Calculations on half-Heusler HfPtSn with DFT (LDA) yield a volume per atom of 20 Å³/atom. Measurements on it find a volume of 20.94 Å³/atom (diffraction).
With DFT (LDA), we obtain for 1T-hafnium ditelluride (space group P$\bar{3}$m1, #164) a volume per atom of 28 Å³/atom.
With vdW-DF-cx, we obtain for L10 iron platinum (space group P4/mmm, #123) a volume per atom of 13 Å³/atom. In experiments on it, the volume is 13.80 Å³/atom (diffraction).
Calculations on orthorhombic aluminum tungstate with r2SCANh yield a volume per atom of 15 Å³/atom.